Simulation summary

At the PBEsol on HSE06 bands + spin-orbit coupling level, ordered Mg0.5Cd0.5Se (space group P-4m2) shows an electron mobility at 300 K (mean over directions) of 379.8 cm²/(V s), an electron mobility at 300 K (in the basal plane) of 383.9 cm²/(V s), an electron mobility at 300 K (along c) of 371.7 cm²/(V s), an electron mobility at 300 K (in the strained plane, on average) of 383.9 cm²/(V s), an electron mobility at 300 K (normal to the strained plane) of 371.7 cm²/(V s) and a hole mobility at 300 K (mean over directions) of 27.87 cm²/(V s).

According to PBEsol on HSE06 bands + spin-orbit coupling, Cd2SSe (space group P-4m2) (remark: doubtful) has an electron mobility at 300 K (mean over directions) of 542.7 cm²/(V s), an electron mobility at 300 K (in the basal plane) of 545.8 cm²/(V s), an electron mobility at 300 K (along c) of 536.3 cm²/(V s), a hole mobility at 300 K (mean over directions) of 40.57 cm²/(V s), a hole mobility at 300 K (in the basal plane) of 44.02 cm²/(V s) and a hole mobility at 300 K (along c) of 33.66 cm²/(V s).

According to PBEsol on HSE06 bands + spin-orbit coupling, CuPt-ordered InAlP2 (space group R3m) has an electron mobility at 300 K (mean over directions) of 319.7 cm²/(V s), an electron mobility at 300 K (in the basal plane) of 290.6 cm²/(V s), an electron mobility at 300 K (along c) of 377.9 cm²/(V s), a hole mobility at 300 K (mean over directions) of 170.5 cm²/(V s) and a hole mobility at 300 K (in the basal plane) of 225.6 cm²/(V s). Experiment gives Al0.5In0.5P (alloy, F-43m) an electron mobility of 400 cm²/(V s) (1e+17 carriers per cm³, 300 K, n-type, Se-doped).

At the PBEsol on HSE06 bands + spin-orbit coupling level, TeSe2 (space group C2) (at 2 GPa) shows an electron mobility at 300 K (mean over directions) of 1997 cm²/(V s) and a hole mobility at 300 K (mean over directions) of 571.7 cm²/(V s).

According to PBEsol on HSE06 bands + spin-orbit coupling, ZrS3 (space group P2_1/m) (-3.6% equibiaxial strain in (001)) has an electron mobility at 300 K (mean over directions) of 98.18 cm²/(V s), an electron mobility at 300 K (in the strained plane, on average) of 120.5 cm²/(V s), an electron mobility at 300 K (normal to the strained plane) of 53.53 cm²/(V s), a hole mobility at 300 K (mean over directions) of 57.94 cm²/(V s), a hole mobility at 300 K (in the strained plane, on average) of 79.76 cm²/(V s) and a hole mobility at 300 K (normal to the strained plane) of 14.30 cm²/(V s). Experimentally, ZrS3 (P21/m) has an electron mobility of 10.3 cm²/(V s) (2.3e+16 carriers per cm³, 289 K, Hall mobility, Hall effect).

According to PBEsol on HSE06 bands + spin-orbit coupling, CaMgGe (space group F-43m) has an electron mobility at 300 K (mean over directions) of 204.0 cm²/(V s).

According to PBEsol on HSE06 bands + spin-orbit coupling, B1 CaTe (+1.5% equibiaxial strain in (110)) has an electron mobility at 300 K (mean over directions) of 74.44 cm²/(V s), an electron mobility at 300 K (in the strained plane, on average) of 74.13 cm²/(V s), an electron mobility at 300 K (normal to the strained plane) of 75.06 cm²/(V s), a hole mobility at 300 K (mean over directions) of 68.28 cm²/(V s), a hole mobility at 300 K (in the strained plane, on average) of 56.87 cm²/(V s) and a hole mobility at 300 K (normal to the strained plane) of 91.10 cm²/(V s).

According to PBEsol on HSE06 bands + spin-orbit coupling, Y2S2Se (space group Immm) (+6.75% shear deformation between [010] and [100]) has an electron mobility at 300 K (mean over directions) of 53.88 cm²/(V s) and a hole mobility at 300 K (mean over directions) of 49.60 cm²/(V s).

At the PBEsol on HSE06 bands + spin-orbit coupling level, GaAsSiSe (space group P3m1) shows an electron mobility at 300 K (mean over directions) of 83.19 cm²/(V s), an electron mobility at 300 K (in the basal plane) of 88.13 cm²/(V s), an electron mobility at 300 K (along c) of 73.30 cm²/(V s), a hole mobility at 300 K (mean over directions) of 240.7 cm²/(V s), a hole mobility at 300 K (in the basal plane) of 96.16 cm²/(V s) and a hole mobility at 300 K (along c) of 529.8 cm²/(V s).

At the PBEsol on HSE06 bands + spin-orbit coupling level, CaMg2PAs (space group P3m1) shows an electron mobility at 300 K (mean over directions) of 81.65 cm²/(V s), an electron mobility at 300 K (in the basal plane) of 110.9 cm²/(V s), an electron mobility at 300 K (along c) of 23.09 cm²/(V s), a hole mobility at 300 K (mean over directions) of 85.91 cm²/(V s), a hole mobility at 300 K (in the basal plane) of 61.00 cm²/(V s) and a hole mobility at 300 K (along c) of 135.7 cm²/(V s).

According to PBEsol on HSE06 bands + spin-orbit coupling, BSe (space group R-3m) has an electron mobility at 300 K (mean over directions) of 472.8 cm²/(V s), an electron mobility at 300 K (in the basal plane) of 514.8 cm²/(V s), an electron mobility at 300 K (along c) of 388.8 cm²/(V s), an electron mobility at 300 K (in the strained plane, on average) of 514.8 cm²/(V s), an electron mobility at 300 K (normal to the strained plane) of 388.8 cm²/(V s) and a hole mobility at 300 K (in the basal plane) of 189.0 cm²/(V s).

At the PBEsol on HSE06 bands + spin-orbit coupling level, cubic Mg2Si shows an electron mobility at 300 K (mean over directions) of 548.5 cm²/(V s) and a hole mobility at 300 K (mean over directions) of 165.3 cm²/(V s). In the lab, it shows an electron mobility of 400 cm²/(V s) (298 K) and a hole mobility of 65 cm²/(V s) (300 K, Hall mobility).

According to PBEsol on HSE06 bands + spin-orbit coupling, InAlPAs (space group R3m) has an electron mobility at 300 K (mean over directions) of 1096 cm²/(V s), an electron mobility at 300 K (in the basal plane) of 1090 cm²/(V s), an electron mobility at 300 K (along c) of 1107 cm²/(V s), a hole mobility at 300 K (mean over directions) of 188.0 cm²/(V s), a hole mobility at 300 K (in the basal plane) of 234.2 cm²/(V s) and a hole mobility at 300 K (along c) of 95.56 cm²/(V s).

According to PBEsol on HSE06 bands + spin-orbit coupling, CsAlSi (space group P-6m2) has an electron mobility at 300 K (mean over directions) of 311.3 cm²/(V s), an electron mobility at 300 K (in the basal plane) of 409.5 cm²/(V s), an electron mobility at 300 K (along c) of 114.8 cm²/(V s), a hole mobility at 300 K (mean over directions) of 209.0 cm²/(V s), a hole mobility at 300 K (in the basal plane) of 254.2 cm²/(V s) and a hole mobility at 300 K (along c) of 118.8 cm²/(V s).

At the PBEsol on HSE06 bands + spin-orbit coupling level, Al2CS (space group P-4m2) shows an electron mobility at 300 K (mean over directions) of 825.9 cm²/(V s), an electron mobility at 300 K (in the basal plane) of 817.6 cm²/(V s), an electron mobility at 300 K (along c) of 842.4 cm²/(V s), a hole mobility at 300 K (mean over directions) of 167.5 cm²/(V s), a hole mobility at 300 K (in the basal plane) of 112.7 cm²/(V s) and a hole mobility at 300 K (along c) of 277.1 cm²/(V s).

At the PBEsol on HSE06 bands + spin-orbit coupling level, GeS2 (space group I-42d) (+2.4% [110] uniaxial strain) shows an electron mobility at 300 K (mean over directions) of 14.22 cm²/(V s), an electron mobility at 300 K (along the stress) of 11.75 cm²/(V s), an electron mobility at 300 K (across the stress, on average) of 15.45 cm²/(V s), a hole mobility at 300 K (mean over directions) of 34.99 cm²/(V s), a hole mobility at 300 K (along the stress) of 30.18 cm²/(V s) and a hole mobility at 300 K (across the stress, on average) of 37.40 cm²/(V s).